GaAu5Ag6 (No. 12); r²SCAN; average volume per atom: 17.2 Å3/atom
Au2NiMo (No. 99); r²SCAN; average volume per atom: 15.2 Å3/atom
SnRuNb (No. 189); r²SCAN; average volume per atom: 17.2 Å3/atom
HgClO4H (No. 57); r2SCAN+rVV10; average volume per atom: 13.4 Å3/atom; vs expt.: volume = 13.60 Å³/atom (170 K, diffraction)